At the PET-OMat-S (machine-learned potential) level, SnSi7 [Pm] shows an incompressibility of 77 GPa.

At the SevenNet-l3i5 (machine-learned potential) level, AlY3Sc2N6 [P2/m, monoclinic] shows an incompressibility of 169 GPa.

According to MACE-MPA-0+D3(BJ) (machine-learned potential), HfAl2BaO6 [P4/mmm, tetragonal] has an incompressibility of 186 GPa.

According to PBE, bcc Fe has an incompressibility of 193 GPa. As measured, it has a bulk modulus of 160 GPa (approximate value).

According to PET-OMat-S (machine-learned potential), PtAs2 [Pnnm] has an incompressibility of 133 GPa. In the lab, PtAs2 (Pa-3) shows a bulk modulus of 220 GPa (high-pressure equation of state).

At the PBE level, GaInAs2 [P3m1, trigonal] shows an incompressibility of 53 GPa.

According to PBEsol, ZnCdSi2O6 [R3, rhombohedral] has an incompressibility of 141 GPa.

At the MACE-MPA-0 (machine-learned potential) level, Al2CoTi [Fm-3m, cubic] (using the FeCoAl2 cell parameters) shows an incompressibility of 282 GPa.

According to PET-OMat-S (machine-learned potential), TaZr3Si8 [C222, orthorhombic] has an incompressibility of 131 GPa.

At the PET-OMAD-S (machine-learned potential) level, α-GeTe [R3m] shows an incompressibility of 40 GPa. Experimentally, GeTe (R3m) has a bulk modulus of 36.7 GPa (resonant ultrasound spectroscopy at room temperature).

At the MACE-MPA-0 (machine-learned potential) level, InGaNAs [R3m] shows an incompressibility of 73 GPa.

At the Stillinger-Weber (force field) level, Zn3HgSe4 [Cm, monoclinic] shows an incompressibility of 67 GPa.